Calculated properties

compound, space group, method, result, lab value
SnAc2Br8, C2/m, r2SCAN+rVV10, electron mass (along b) 0.49 m_e; electron mass (at 5° from the normal to the ab plane) 3.1 m_e; electron mass (at 5° from a) 11 m_e, -
InMg5, Amm2, r2SCAN, volume 22.6 Å³ per atom, -
AlLa3Ge3, Imm2, r2SCAN, states at the Fermi level per eV per atom of its element (La 5d) 0.62; states at the Fermi level per eV per atom of its element (La 4f) 0.086; states at the Fermi level per eV per atom of its element (Al 3p) 0.17; states at the Fermi level per eV per atom of its element (Ge 4s) 0.035; states at the Fermi level per eV per atom of its element (Ge 4p) 0.20, -
stephanite (Ag5SbS4), -, r2SCAN + SOC, r2SCAN gap with the coupling 0.98 eV, "band gap 1.62 eV (stephanite, powder, diffuse reflectance spectroscopy)"